Simulation summary

## MgB₄ (#62), substitutional germanium impurity at the boron site (Ge_B) (5-fold site), 1 of 32 replaced
HSE06 hybrid DFT results
calculated maximum bandgap in the neighbourhood of the Fermi energy: 0.448 eV
calculated HOMO-LUMO gap: 0.000 eV

## SrV₂P₄O₁₄ (#2)
HISS results
remark: doubtful
calculated maximum bandgap in the neighbourhood of the Fermi energy: 4.613 eV

## LiZrRhPb (#216), neutral zirconium monovacancy (V_Zr), simulation box of 32 atoms
r2SCAN meta-GGA results
calculated maximum bandgap in the neighbourhood of the Fermi energy: 0.904 eV
calculated HOMO-LUMO gap: 0.000 eV

## GeAl₂O₄ (#40)
HSE06 hybrid DFT results
calculated maximum bandgap in the neighbourhood of the Fermi energy: 5.295 eV
calculated HOMO-LUMO gap: 5.295 eV

## AcTlI, two-dimensional structure
HSE06 hybrid DFT results
calculated maximum bandgap in the neighbourhood of the Fermi energy: 0.753 eV
calculated HOMO-LUMO gap: 0.753 eV

## RbLi₂YCl₆ (#148), neutral yttrium monovacancy (V_Y), simulation box of 40 atoms
HSE06 hybrid DFT results
calculated maximum bandgap in the neighbourhood of the Fermi energy: 4.878 eV
calculated HOMO-LUMO gap: 0.912 eV
net spin magnetization integrated over the cell: 3 Bohr magnetons
maximum atom-resolved spin moment: 0.380 Bohr magnetons

## LaTiNbO₆ (#5), substitutional fluorine impurity at the oxygen site (F_O) (site 2 of 6), 1 of 24 replaced
HSEsol results
calculated maximum bandgap in the neighbourhood of the Fermi energy: 3.307 eV
calculated HOMO-LUMO gap: 1.709 eV
net spin magnetization integrated over the cell: 1 Bohr magnetons
maximum atom-resolved spin moment: 0.562 Bohr magnetons

## RbKC₂ (#62)
r2SCAN+rVV10 results
calculated maximum bandgap in the neighbourhood of the Fermi energy: 4.086 eV
calculated HOMO-LUMO gap: 4.086 eV

## HgGa₂Se₂Te₂ (#5), substitutional antimony impurity at the tellurium site (Sb_Te), 1 of 10 replaced
DFT (PBEsol) results
remark: doubtful: the moment doesn't fit the electron count, so bands are partly filled on this k-mesh
calculated maximum bandgap in the neighbourhood of the Fermi energy: 0.351 eV
calculated HOMO-LUMO gap: 0.000 eV

## ZnN₆ (#1)
HSE12s results
calculated maximum bandgap in the neighbourhood of the Fermi energy: 5.158 eV
calculated HOMO-LUMO gap: 5.158 eV

## In₂SeS (#156), neutral interstitial selenium (Seᵢ), simulation box of 36 atoms
GW (G0W0@r2SCAN) results
calculated maximum bandgap in the neighbourhood of the Fermi energy: 1.380 eV
calculated HOMO-LUMO gap: 1.380 eV

## Te₄O₉ (#148), substitutional iridium impurity at the tellurium site (Ir_Te) (6-fold site), 1 of 16 replaced
CAM-B3LYP results
remark: doubtful
calculated maximum bandgap in the neighbourhood of the Fermi energy: 4.903 eV

## Cd5ZnSe5Te (Pmm2)
DD-RSH-CAM results
calculated maximum bandgap in the neighbourhood of the Fermi energy: 1.645 eV
calculated HOMO-LUMO gap: 1.645 eV

## TlBr (#194), substitutional mercury impurity at the thallium site (Hg_Tl), 1 of 18 replaced
HSE06 hybrid DFT results
calculated maximum bandgap in the neighbourhood of the Fermi energy: 1.205 eV
calculated HOMO-LUMO gap: 0.950 eV
net spin magnetization integrated over the cell: 1 Bohr magnetons
maximum atom-resolved spin moment: 0.395 Bohr magnetons
experimental value: undoped TlBr (CsCl type, Pm-3m): band gap 2.68 eV

## Na₃InP₂O₈ (#12), neutral helium in an interstitial position (Heᵢ), simulation box of 42 atoms
DD-RSH-CAM results
calculated maximum bandgap in the neighbourhood of the Fermi energy: 8.279 eV
calculated HOMO-LUMO gap: 8.279 eV

## CdHg2STe2 (Cm), Zn substituting for Cd, 1 in 6
M06-SX results
calculated maximum bandgap in the neighbourhood of the Fermi energy: 0.896 eV
calculated HOMO-LUMO gap: 0.896 eV

## HfSn₂S₃Se₃, neutral tin-on-sulfur antisite (Sn_S) (next to 3 Sn) in a sheet, simulation box of 27 atoms
HISS results
calculated maximum bandgap in the neighbourhood of the Fermi energy: 0.952 eV
calculated HOMO-LUMO gap: 0.952 eV

## Zn₂SiO₄ phase II, substitutional carbon impurity at the oxygen site (C_O), 1 of 16 replaced
HSE06 hybrid DFT results
remark: doubtful
calculated maximum bandgap in the neighbourhood of the Fermi energy: 2.374 eV
experimental value: undoped Zn2SiO4 (willemite, R-3): band gap 5.4 eV

## InAl₃N₄ (#160), substitutional gallium impurity at the aluminum site (Ga_Al) (site 1 of 3), 1 of 12 replaced
evGW0@PBEsol results
calculated maximum bandgap in the neighbourhood of the Fermi energy: 2.459 eV
calculated HOMO-LUMO gap: 2.459 eV

## MgZnSn₃O₈ (#8), neutral oxygen monovacancy (V_O) (site 3 of 6), simulation box of 26 atoms
PBE0 results
calculated maximum bandgap in the neighbourhood of the Fermi energy: 3.193 eV
calculated HOMO-LUMO gap: 3.193 eV

## Cd3Zn5S4Se4 (P3m1)
r2SCAN meta-GGA results
calculated maximum bandgap in the neighbourhood of the Fermi energy: 1.248 eV
calculated HOMO-LUMO gap: 1.248 eV

## K₂Li₂ThS₄ (#12), substitutional selenium impurity at the sulfur site (Se_S) (next to 1 Li), 1 of 16 replaced
DFT (PBEsol) results
calculated maximum bandgap in the neighbourhood of the Fermi energy: 2.493 eV
calculated HOMO-LUMO gap: 2.493 eV

## Ta4Pt5Ge5 (P1), Si substituting for Ge (9-fold site), 1 in 10
SCAN0 results
calculated maximum bandgap in the neighbourhood of the Fermi energy: 2.460 eV
calculated HOMO-LUMO gap: 2.460 eV

## Hf3ZrO8 (Pm), P substituting for O (site 2 of 8), 1 in 16
evGW0@r2SCAN results
remark: doubtful
calculated maximum bandgap in the neighbourhood of the Fermi energy: 1.552 eV

## Zr₆CoCl₁₅ (#229), neutral copper in an interstitial position (Cuᵢ), simulation box of 44 atoms
DD-RSH-CAM results
remark: doubtful: the cells may be in different spin or electronic states, so their differences needn't come from the stated change
calculated maximum bandgap in the neighbourhood of the Fermi energy: 0.651 eV
maximum atom-resolved spin moment: 2.255 Bohr magnetons

## ZrSSe (#10), neutral zirconium monovacancy (V_Zr) (next to 2 S and 4 Se), simulation box of 24 atoms
MS2 results
calculated maximum bandgap in the neighbourhood of the Fermi energy: 0.713 eV
calculated HOMO-LUMO gap: 0.713 eV
experimental value: undoped ZrSSe (alloy, P-3m1): band gap 1.32 eV (optical absorption)

## LiNbO3-type ZnGeO₃
HSE06 hybrid DFT results
calculated maximum bandgap in the neighbourhood of the Fermi energy: 3.623 eV
calculated HOMO-LUMO gap: 3.623 eV

## Cd₃ZnSSe₃ (#6), neutral selenium monovacancy (V_Se) (site 1 of 3), simulation box of 32 atoms
r2SCAN0 results
calculated maximum bandgap in the neighbourhood of the Fermi energy: 2.961 eV
calculated HOMO-LUMO gap: 2.961 eV

## Mg₃Cd₂Zn₃O₈ (#6)
HSE06 hybrid DFT results
calculated maximum bandgap in the neighbourhood of the Fermi energy: 2.254 eV
calculated HOMO-LUMO gap: 2.254 eV

## Al2TeSe4 (I4/m), neutral Te-on-Se antisite, 28-atom cell
GW (G0W0@r2SCAN) results
calculated maximum bandgap in the neighbourhood of the Fermi energy: 2.388 eV
calculated HOMO-LUMO gap: 2.388 eV

## Al₂BP₂As (#119), substitutional germanium impurity at the boron site (Ge_B), 1 of 5 replaced
PBEsol+D3 results
calculated maximum bandgap in the neighbourhood of the Fermi energy: 0.490 eV
calculated HOMO-LUMO gap: 0.000 eV

## Cd₃Ga₂HfO₈ (#8), neutral hafnium-on-cadmium antisite (Hf_Cd) (site 3 of 3), simulation box of 28 atoms
GW (G0W0@r2SCAN) results
calculated maximum bandgap in the neighbourhood of the Fermi energy: 1.315 eV
calculated HOMO-LUMO gap: 1.181 eV